ordered Ba$_{0.5}$Ca$_{0.5}$SnO$_{3}$ (P4/mmm, no. 123) | MACE-MPA-0 (machine-learned potential) | G$_{VRH}$ 80.13 GPa | VRH Young's modulus 202.3 GPa | elastic stiffness c11 262.8 GPa | elastic stiffness c12 87.46 GPa | elastic stiffness c13 77.53 GPa | elastic stiffness c33 266.6 GPa
Na6SbBi (P-6m2), -1% uniaxial strain along [0001] | PET-MAD-S 1.6 (machine-learned potential) | lowest zone-centre optic mode frequency (negative when imaginary) 37.29 cm^-1
Al$_{5}$PtCo$_{2}$Ru$_{2}$ (P4mm, no. 99) | MACE-MPA-0 (machine-learned potential) | lowest zone-centre optic mode frequency (negative when imaginary) 67.53 cm^-1
Zn2Al2O5 (P63/mmc) | revPBE (remark: doubtful: it includes the strain energy of another functional's geometry) | formation energy -2.13 eV/atom
AgInSn2 (P-6m2) | MACE-MPA-0 (machine-learned potential) | lowest zone-centre optic mode frequency (negative when imaginary) 34.59 cm^-1
ordered Ge$_{0.25}$Si$_{0.75}$C (Cm, no. 8) | PBEsol | volume per atom 10.7 Å³/atom
SnCu$_{2}$O$_{4}$ (Pbam, no. 55) | MACE-MPA-0 (machine-learned potential) | volume per atom 11.5 Å³/atom
rutile GeO$_{2}$ | PBE | volume per atom 9.8 Å³/atom [experimental value: volume = 9.21 Å³/atom (diffraction)]
InTe, two-dimensional crystal | PET-OMat-S (machine-learned potential) (remark: without LO-TO splitting) | top zone-centre optical mode 193 cm^-1
ordered Ga$_{0.5}$Al$_{0.5}$N (P3m1, no. 156), +2% isotropic strain within the (11$\bar{2}$0) plane | HSE06@PBE | calculated bandgap energy 3.80 eV
ferroelectric NbLiO$_{3}$ (R3c, no. 161) | PBE (remark: doubtful) | conduction-band effective mass 1.13 m₀
2H-SiC (P6$_{3}$mc, no. 186), initially wurtzite | PET-OMat-S (machine-learned potential) | E − E(P63mc, form 1) 4.26 meV per atom
BAl$_{3}$As$_{4}$ (Amm2, no. 38), Imm2-type ordering | PBEsol | total energy with respect to the Amm2-ordered phase 0.000 meV per atom
ordered Sn$_{0.25}$Si$_{0.75}$O$_{2}$ (Cmmm, no. 65), Cmm2-type ordering | PBEsol | total energy with respect to the Cmmm-ordered phase -0.001 meV per atom
NbAs (I4$_{1}$md, no. 109) | rev-vdW-DF2 | lowest zone-centre optic mode frequency (negative when imaginary) 144.4 cm^-1
V$_{3}$Zr$_{2}$N$_{5}$ (R$\bar{3}$m, no. 166), -0.75% [0001] uniaxial strain | PBE (remark: doubtful) | largest local spin magnetic moment μ$_{spin}$ 0.306 Bohr magnetons
ordered GaTe$_{0.5}$Se$_{0.5}$ (R3m, no. 160), under biaxial strain of -2.25% in the (0001) plane, other dimensions fixed | HSE06@PBE | calculated smallest direct gap 1.232 eV [experimental value: GaTe0.5Se0.5 (alloy, monoclinic, C2/m): band gap = 1.8 eV (nanostructure, photoluminescence)]
MoSi$_{3}$C$_{4}$ (P3m1, no. 156) | WC (remark: doubtful: it includes the strain energy of another functional's geometry) | formation energy 0.05 eV/atom
HfSiC$_{2}$ (R3m, no. 160) | PBEsol | a 3.281 Å | c-axis lattice parameter 16.68 Å | mass density 7.384 g/cm^3 | avg. NN distance r$_{NN}$ 1.964 Å
NiPd (R$\bar{3}$m, no. 166), at the lattice parameters of CoNi | BLYP | magnetization M 0.48 μB/atom
ordered Sc$_{0.8}$In$_{0.2}$N (C2/m, no. 12) | PBEsol | harmonic mean of the directional hole effective masses 0.512 m₀
VMoHfC$_{2}$ (R3m, no. 160) | SCAN | calculated bandgap energy 0.00 eV
ordered NaBr$_{0.75}$Cl$_{0.25}$ (Pm$\bar{3}$m, no. 221), P = 1.5 GPa | GW (G₀W₀@PBEsol) | calculated smallest direct gap 7.124 eV
Al$_{2}$GaSb$_{2}$As (P3m1, no. 156) | PET-OMat-S (machine-learned potential) (remark: without LO-TO splitting) | top zone-centre optical mode 343 cm^-1
MoSeTe, sheet, +1.5% uniaxial strain in its plane, at right angles to a shortest lattice vector | rSCAN (remark: doubtful) | harmonic mean of the directional hole effective masses 0.737 m₀
RuS2 (P42/mnm) | PET-MAD-S 1.6 (machine-learned potential) | volume per atom 17.4 Å³/atom [experimental value: RuS2 (Pa-3): volume = 14.72 Å³/atom (diffraction)]
AlB$_{3}$Sb$_{4}$ (P$\bar{4}$3m, no. 215) | revTPSS | volume per atom 20.8 Å³/atom
Co$_{2}$Ir (P$\bar{3}$m1, no. 164), -2.4% [0001] uniaxial strain | PBEsol (remark: not the ground state) | volume per atom 11.8 Å³/atom
WNbCN (P3m1, no. 156) | PBE | volume per atom 10.8 Å³/atom
CsCu2Br3 (Cmcm), at 3 GPa | PBEsol | a 9.352 Å | cell parameter along the b axis 11.49 Å | c-axis lattice parameter 5.471 Å | mass density 5.646 g/cm^3 | avg. NN distance r$_{NN}$ 2.587 Å | shortest Cu–neighbor distance in the first coordination shell 2.406 Å [experimental value: CsCu2Br3 (Cmcm): a = 9.871, b = 12.348, c = 5.813 Å (diffraction, on the paper's own axes)]
cubic TiLaO$_{3}$ (Pm$\bar{3}$m, no. 221) | PET-MAD-S 1.6 (machine-learned potential) | volume per atom 12.1 Å³/atom [experimental value: volume = 12.05 Å³/atom (diffraction)]
PtRu$_{3}$ (Pmm2, no. 25) | LDA | calculated bandgap energy 0.00 eV